First-principles data

| compound | space group | system | functional | remark | result | experimental value |
|---|---|---|---|---|---|---|
| Rb | Im-3m | - | PET-MAD-S 1.6 (machine-learned potential) | - | atomic volume 93.7 Å³ per atom | volume 88.56 Å³/atom (90 K, diffraction) |
| GaAlBi2 | P-4m2 | - | DFT (r2SCAN) | without LO-TO splitting | highest phonon wavenumber at q = 0 (without LO–TO splitting) 293 cm^-1 | - |
| L12 Ga<sub>3</sub>Sc | No. 221 | - | DFT (PBE) | doubtful | density of states within about 0.2 eV of the Fermi energy 0.465 states/eV per atom; average Fermi velocity 5.933 10⁵ m/s | - |
| Fe<sub>3</sub>MnNi<sub>2</sub>Pt<sub>2</sub> | No. 47 | - | PET-OMat-S (machine-learned potential) | - | G<sub>H</sub> 74.97 GPa; Hill-averaged Young's modulus 187.8 GPa; ν<sub>H</sub> 0.252; polycrystalline longitudinal elastic wave velocity v<sub>l</sub> 4.375 km s⁻¹; S-wave velocity of the polycrystalline material 2.518 km s⁻¹; θ<sub>D</sub> from elastic constants 355.8 K | - |
| GeSi3 | P2/m | -0.5% uniaxial strain along [100] | GFN1-xTB (tight binding) | without LO-TO splitting | highest phonon wavenumber at q = 0 (without LO–TO splitting) 444 cm^-1 | Si0.75Ge0.25 (diamond-type random alloy, Fd-3m): highest zone-centre phonon 502 cm⁻¹ (film, 300 K, Raman scattering) |
| ZrPtSe2Te2 | - | sheet, +3% biaxial strain in its plane | DFT (PBEsol) | doubtful | ionisation energy 5.01 eV | - |
| Ga<sub>4</sub>S<sub>3</sub>Se | No. 156 | ε<sub>biax</sub> = +1.5% in the (0001) plane, all other strains zero | PBE+D3(BJ) | - | ⟨d<sub>NN</sub>⟩ 2.391 angstrom; shortest S–neighbor distance in the first coordination shell 2.370 angstrom; longest S bond length in the first coordination shell 2.372 angstrom | - |
| CaO<sub>6</sub>Ru<sub>2</sub>Sr | No. 121 | ε<sub>biax</sub> = +3% in the (001) plane, all other strains zero | DFT (PBEsol) | - | ⟨d<sub>NN</sub>⟩ 2.097 angstrom; shortest Ru–neighbor distance in the first coordination shell 1.968 angstrom; longest Ru bond length in the first coordination shell 2.025 angstrom | - |
| HfZrGe2O8 | P-4m2 | - | SevenNet-l3i5 (machine-learned potential) | - | atomic volume 11.0 Å³ per atom | - |
| MnPdRhSn | No. 216 | 15 GPa | DFT (PBE) | - | magnetic moment 1.03 μB/atom | - |
| Au<sub>4</sub>BiIn | No. 146 | -1.5% biaxial strain parallel to (0001) | DFT (PBEsol) | doubtful | energy difference ΔE with respect to the unstrained lattice 3.963 meV/atom | - |
| AlBN<sub>2</sub> | No. 156 | 10 GPa | DFT (r2SCAN) | - | calculated minimum direct band gap 5.640 eV | - |
| NbSSe<sub>3</sub>W | No. 156 | -1% biaxial strain parallel to (0001) | PBE+D3(BJ) | - | unit-cell edge length a 3.278 angstrom; cell length c 12.56 angstrom; density ρ 7.753 g cm⁻³; ⟨d<sub>NN</sub>⟩ 2.516 angstrom; shortest Se–neighbor distance in the first coordination shell 2.544 angstrom; longest Se bond length in the first coordination shell 2.569 angstrom | - |
| C<sub>3</sub>NbTa<sub>2</sub> | No. 189 | - | DFT (PBEsol) | - | heat of formation -0.16 eV per atom | - |
| hawleyite (cadmium sulphide) | - | - | DFT (r2SCAN) | - | relative energy vs. the wurtzite polymorph 2.57 meV/atom | - |
| Fe<sub>2</sub>Mn | No. 164 | -1.5% biaxial strain parallel to (0001) | MEAM (force field) | - | energy difference ΔE with respect to the unstrained lattice 5.058 meV/atom; mean in-plane stress (negative in compression) -4.629 GPa | - |
| MoReSe3Te | P3m1 | - | DFT-LDA | - | magnetic moment 0.00 μB/atom | - |
| O<sub>6</sub>SiTi<sub>2</sub> | No. 5 | -3% strain along the [001] axis, no transverse cell relaxation | DFT (PBEsol) | - | calculated minimum direct band gap 3.748 eV | - |
| CrGa<sub>4</sub>Hf | No. 47 | - | PET-OMat-S (machine-learned potential) | - | bulk modulus B 79 GPa | - |
| O<sub>4</sub>SiSn | No. 5 | +1.5% biaxial strain parallel to (100) | DFT (PBE) | - | longest O bond length in the first coordination shell 1.980 angstrom; relative change in the (100) interplanar spacing -0.682 % | - |
| GaInN<sub>4</sub>Sc<sub>2</sub> | No. 65 | - | DFT (PBE) | - | atomic volume 11.6 Å³ per atom | - |
| GaN<sub>8</sub>Sc<sub>4</sub>Y<sub>3</sub> | No. 47 | -2% strain applied along the [100] axis | DFT (r2SCAN) | - | calculated electronic band gap 0.49 eV | - |
| AgCuPd<sub>2</sub> | No. 12 | - | DFT (PBE) | without LO-TO splitting | highest phonon wavenumber at q = 0 (without LO–TO splitting) 211 cm^-1 | - |
| RhTaO4 | I41md | - | HSE06@PBE | - | calculated electronic band gap 2.66 eV | - |
| PbB2GeO6 | R-3 | +1.5% biaxial strain in the (0001) plane | DFT (PBEsol) | - | unit-cell edge length a 4.878 angstrom; cell length c 16.21 angstrom; density ρ 5.928 g cm⁻³; ⟨d<sub>NN</sub>⟩ 1.557 angstrom; shortest B–neighbor distance in the first coordination shell 1.386 angstrom; longest B bond length in the first coordination shell 1.386 angstrom | - |
| MoPtS4 | P-3m1 | - | r2SCAN+rVV10 | - | calculated electronic band gap 0.00 eV | - |
| GeO<sub>4</sub>Si | No. 4 | - | DFT (r2SCAN) | doubtful: it includes the strain energy of another functional's geometry | heat of formation -2.36 eV per atom | - |
| tetragonal perovskite PTO | - | +0.8% strain applied along the [001] axis | revPBE | - | calculated minimum direct band gap 2.886 eV | - |
| 1T-titanium(IV) sulfide | - | +2% biaxial strain parallel to (0001) | rev-vdW-DF2 | - | atomic volume 19.1 Å³ per atom | unstrained TiS2 (P-3m1): volume 19.14 Å³/atom (diffraction) |
| Br<sub>6</sub>CsRbSn | No. 216 | - | DFT (PBE) | - | m<sub>e</sub>* 0.42 m_0 | - |
| Co<sub>2</sub>Rh | No. 164 | - | DFT (PBE) | - | magnetic moment 1.36 μB/atom | - |
| cubic PbZrO3 | Pm-3m | - | DFT (r2SCAN) | - | density ρ 7.982 g cm⁻³; ⟨d<sub>NN</sub>⟩ 2.253 angstrom; unit-cell edge length a 4.161 angstrom; average Pb-site bond length (12 nearest neighbors) 2.943 angstrom | density 7.9826 g/cm³ (cubic perovskite, 520 K, X-ray density from lattice constant), a = 4.15 Å (cubic, 573 K) |